Computed values

* melilite-type MgSr2Ge2O7: r2SCAN meta-GGA lattice constant a 8.181 Å, lattice constant c 5.325 Å, density 4.256 g/cm³, mean distance to the nearest neighbour 1.903 Å, shortest distance from O to its first shell of neighbours 1.731 Å, longest distance from O to its first shell of neighbours 1.937 Å
* hexagonal Ru6Ge2Si (space group P-6, #174): PET-OMat-S (machine-learned potential) energy of formation 0.0 eV per atom
* tetragonal SnPb4Se5 (space group I4/mmm, #139): HSE06 hybrid DFT calculated band gap 0.5 eV
* hexagonal Al2NBr (space group P-6m2, #187): r2SCAN+rVV10 volume 20 Å³ per atom
* cubic AlCo (space group Pm-3m, #221), lattice parameters set to RhAl values: MACE-MPA-0 (machine-learned potential) longitudinal speed of sound in a polycrystal 5.553 km/s, transverse speed of sound in a polycrystal 3.540 km/s, elastic Debye temperature 486.4 K [observed: unstrained AlCo (Pm-3m): Debye temperature = 630 K (calorimetric, adiabatic low-temperature calorimetry)]
* tetragonal HgCd2S3 (space group I-4m2, #119), (001) biaxial strain, ε = -1%: r2SCAN meta-GGA strain normal to the (001) plane 1.502 %
* orthorhombic HfSiO4 (space group Cmmm, #65), (100) biaxial strain, ε = +1.2%: DFT-LDA calculated smallest direct gap 1.763 eV
* tetragonal CuO (space group P4_2/mmc, #131), -1.2% [001] uniaxial strain: DFT-LDA lowest optical phonon at the zone centre (negative if imaginary) 175.8 cm⁻¹
* NiSn (space group Pm-3m), on the lattice of NiAl: SevenNet-l3i5 (machine-learned potential) bulk modulus 441 GPa
* double perovskite AgK2SbCl6: DFT (PBEsol) lowest optical phonon at the zone centre (negative if imaginary) -60.72 cm⁻¹
* α-Bi2SeO5 (space group Aem2), -3% biaxial strain in the (100) plane: DFT-LDA hole mass (harmonic mean over directions) 1.804 m_e
* monoclinic In6Te7 (space group P2_1/m, #11), under an applied pressure of 4 GPa: DFT (PBEsol) lattice constant a 9.631 Å, lattice constant b 4.219 Å, lattice constant c 17.89 Å, density 7.361 g/cm³, mean distance to the nearest neighbour 2.892 Å, shortest distance from In to its first shell of neighbours 2.837 Å
* antiperovskite SnSr3O, -3% [110] uniaxial strain: DFT (PBE) lowest optical phonon at the zone centre (negative if imaginary) 65.87 cm⁻¹
* tetragonal SrLi2GeS4 (space group I-42m, #121), (001) biaxial strain, ε = -0.8%: DFT-LDA strain normal to the (001) plane 0.852 %
* ScAlO3 (space group I4/mcm), at 4 GPa: rigid-ion Morse (force field) volume 10 Å³ per atom [observed: ScAlO3 (Pnma) at ambient pressure: volume = 9.30 Å³/atom (diffraction)]
* hexagonal AlInTi4N2 (space group P-6m2, #187): PET-OMAD-S (machine-learned potential) (remark: without LO-TO splitting) top optical phonon 605 cm⁻¹
* cubic HfFe2O4 (space group Fd-3m, #227): PET-OMat-S (machine-learned potential) (remark: without LO-TO splitting) top optical phonon 736 cm⁻¹
* cubic CdCu (space group Pm-3m, #221): DFT (PBEsol) density of states within about 0.2 eV of the Fermi level 0.255 states/eV per atom, mean Fermi velocity 14.00 10⁵ m/s
* tetragonal BiTiLa2O6 (space group P4/mmm, #123): PET-OMat-S (machine-learned potential) lowest optical phonon at the zone centre (negative if imaginary) -248.8 cm⁻¹
* tetragonal GeSi2 (space group I-4m2, #119), +1% [001] uniaxial strain: DFT (PBE) (remark: without LO-TO splitting) top optical phonon 466 cm⁻¹
* trigonal Au2ClBr (space group P3m1, #156): SevenNet-l3i5 (machine-learned potential) (remark: doubtful: it relaxed to a cell whose proportions differ from the given one's by over 8%) energy of formation 0.1 eV per atom
* tetragonal Ti2InS4I (space group P4/mmm, #123): DFT (PBEsol) density of states within about 0.2 eV of the Fermi level 0.758 states/eV per atom
* MgCl2, sheet: PET-MAD-S 1.6 (machine-learned potential) mean in-plane Young's modulus of the sheet 39.98 N/m
* hexagonal Pt2Si: MACE-MPA-0 (machine-learned potential) volume 15 Å³ per atom [observed: Pt2Si (I4/mmm): volume = 15.49 Å³/atom (diffraction)]